DFT results

rev-vdW-DF2 predicts that HfNbTe4 [P2/m] has an average volume per atom of 27.7 Å³/atom.
r2SCAN+D3(BJ)-ATM gives Sc4AlInN6 [Pm] (remark: doubtful) an effective mass of electrons of 0.42 m₀.
DFT (PBEsol) gives Si_Ga in InGaS3 [R3c] (substitution level 1/8) a length of lattice vector a of 6.348 Å, a unit cell dimension c of 17.03 Å, a mean distance between the dopant and its 6 nearest neighbours of 2.399 Å and a ΔV_atom/V_atom of -0.108 %.
MACE-MPA-0 (machine-learned potential) predicts that the (001) surface of GdSb [Fm-3m] (12.2 Å film) has a surface energy γ of 0.60 J/m2.
DFT (PBEsol) gives InGaAlAs3 [P3m1] a directionally averaged hole effective mass (harmonic mean) of 0.083 m₀.
SevenNet-l3i5 (machine-learned potential) predicts that the (110) surface plane of Ca3CdO4 [P4/mmm] (7.1 Å thin film) has a surface energy γ of 0.61 J/m2.
DFT (PBE) predicts that Zn substituting for In (next to 1 As and 3 P) in In2Ga4P3As3 [P1] (1 in 6) has a calculated largest eigenvalue gap in the neighborhood of the Fermi level of 0.675 eV and a calculated ε(lowest unoccupied) − ε(highest occupied) of 0.000 eV.
HSE06@PBE gives Mg2CdZn2O5 [Cm] a calculated largest eigenvalue gap in the neighborhood of the Fermi level of 1.880 eV and a calculated ε(lowest unoccupied) − ε(highest occupied) of 1.880 eV.
DFT (PBE) gives K2WBr2Cl4 [I4/mmm] an average volume per atom of 29.5 Å³/atom.
DFT (PBEsol) gives CuGaSSe [P3m1] a density of states within about 0.4 eV of the Fermi energy of 0.269 states/eV per atom.
DFT-LDA gives neutral Al_Sc in MgCu2-type ScAl2 (24-atom supercell, Sc-rich conditions) (remark: doubtful: it includes the strain energy of another functional's geometry) a defect formation enthalpy ΔHf of 2.54 eV.
DFT-LDA gives H_O (next to 1 Ge and 2 Sn) in SnGeO4 [P2/c] (substitution level 1/16) a calculated largest eigenvalue gap in the neighborhood of the Fermi level of 1.849 eV and a calculated ε(lowest unoccupied) − ε(highest occupied) of 0.000 eV.
DFT (PBEsol) predicts that Ta_Zr in Sr2ZrTiO6 [I4/m] (substitution level 1/4) has an energy of substitution of 1.47 eV.
AM05 gives Be2SeS [P-4m2] (remark: doubtful: it includes the strain energy of another functional's geometry) a ΔE_mix vs. F-43m BeSe and F-43m BeS of 14.74 meV per atom.
DFT (PBEsol) gives the (010) surface plane of WSiGe [Pmmn] (4.0 Å thin film) a mean NN distance of 2.566 Å, a z_max − z_min of the slab's atomic positions of 2.731 Å and a minimum interatomic distance of 2.418 Å.
DFT (PBE) gives Y_Sr in BaSr2P2O8 [R-3m] (substitution level 1/4) a total magnetic moment per cell of 1 μ_B.
DFT (PBEsol) gives the (10-10) surface of CoCu [P-3m1] (6.4 Å film) a net magnetic moment μ of 0.83 μ_B/atom.
CHGNet 0.3.0 (machine-learned potential) predicts that Sr2NI [R-3m] has an average volume per atom of 27.8 Å³/atom. In experiments on Sr2NI (R-3m), the volume is 26.83 Å³/atom (diffraction).
rigid-ion Morse (force field) predicts that the (001) surface plane of germanium dioxide [I41/amd] (9.1 Å thin film) has a surface energy γ of 1.64 J/m2.
SevenNet-l3i5+D3(BJ) (machine-learned potential) predicts that In6Te2Se3S [Cm] has a Voigt–Reuss–Hill shear modulus of 11.26 GPa, an E_VRH of 29.17 GPa, a max. Γ phonon freq. (computed cell) of 226.9 1/cm, a ΔE_mix vs. Cm In6Se5S and Cm In6Te5S of 6.372 meV per atom and a polycrystalline Poisson's ratio ν (Hill average) of 0.296.
r2SCAN meta-GGA predicts that La_Ba in Ba2H3NO6 [P-62m] (substitution level 1/4) has a length of lattice vector a of 6.718 Å, a unit cell dimension c of 3.775 Å, a mean distance between the dopant and its 15 nearest neighbours of 2.733 Å and a ΔV_atom/V_atom of -6.739 %.
PET-OMat-S (machine-learned potential) gives Ca substituting for Na (11-fold site) in hexagonal Na3Sb [P63/mmc] (1 in 18) an energy of substitution of -0.38 eV.
DFT (PBE) predicts that Si_P (site 2 of 2) in Al4P2AsSb [Pm] (12.5% Si doping) has a length of lattice vector a of 7.069 Å, a cell parameter along the b axis of 4.044 Å, a unit cell dimension c of 7.099 Å, a mean distance between the dopant and its 4 nearest neighbours of 2.476 Å and a ΔV_atom/V_atom of 0.512 %.
MACE-MPA-0 (machine-learned potential) predicts that C substituting for N in ScTaN2 [P63/mmc] (1 in 16) has an energy of substitution of 2.34 eV.